Simulation summary

Compound; Space group; Case; measured; Method; Remark; Volume [Å³ per atom]
B4N3P; Imm2, #44; -; -; r2SCAN+rVV10; -; 10.9
InAlN2; P3m1; -1% biaxial strain in the (11-20) plane; -; PBEsol; -; 12.8
CsSbO2; C2/c; -; -; MACE-MPA-0+D3(BJ) (machine-learned potential); doubtful: it relaxed to a cell whose proportions differ from the given one's by over 8%; 23.4
Pb2ZnSnSe4; P2/m; -; -; PET-OMAD-S (machine-learned potential); -; 25.1
HNZr; F-43m, #216; -; -; PBEsol; -; 10.3
CuV5; Cmmm, #65; -; -; r2SCAN+D3(BJ)-ATM; -; 12.9
Nb3Zr5; P4/mmm, #123; -; -; r2SCAN+D3(BJ)-ATM; -; 20.8
FePt2; Immm, #71; -; -; EAM (force field); doubtful: it relaxed to a cell whose proportions differ from the given one's by over 8%; 13.5
InLuTe2; R3m, #160; -; -; PET-OMAD-S (machine-learned potential); -; 30.9
Ta2Ti3W; Amm2, #38; -; -; EAM (force field); -; 17.5
MgNZr3; Pmmm, #47; biaxially strained by -2.4% in the (100) plane; -; HISS; -; 18.3
GaPd2Pt; Fmmm, #69; -; -; r2SCAN+SOC; -; 14.8
Cd3S2Se; Cmc21, #36; -; -; PET-OMat-S+D3(BJ) (machine-learned potential); -; 26.3
AlCuGe2O6; R3, #146; at 8 gigapascals; -; SOGGA; -; 9.1
Mg4Se3Te; Cm, #8; +0.5% strain applied along the [010] axis; -; PET-OMAD-S (machine-learned potential); -; 27.8
TeZn; P6422, #181; -0.8% strain applied along the [1-100] axis; unstrained TeZn (F-43m): volume = 28.08 Å³/atom (diffraction); PET-MAD-S 1.6 (machine-learned potential); -; 25.8
rhombohedral AlLaO3; -; biaxially strained by -4.5% in the (0001) plane; unstrained AlLaO3 (R-3c): volume = 11.05 Å³/atom (diffraction); vdW-DF-cx; -; 10.2
Mo2NbRu; Ama2, #40; -; -; PBEsol; -; 15.5
LaPdGe2Si; I4mm; +2% biaxial strain in the (100) plane; -; HSE06; -; 19.9
TaNbRu3Co3; P4mm; -; -; TM; -; 13.1
Al3AsInN3; R3m, #160; -; -; LDA; -; 13.9
Ru; -; +3% strain applied along the [0001] axis; unstrained Ru (P63/mmc): volume = 13.55 Å³/atom (diffraction); N12; -; 13.6
BiBr6CsLi2; R-3, #148; biaxially strained by +0.5% in the (10-10) plane; -; SevenNet-0 (machine-learned potential); -; 38.7
Ga2AsSb; P4/nmm; -; -; PBEsol; -; 21.0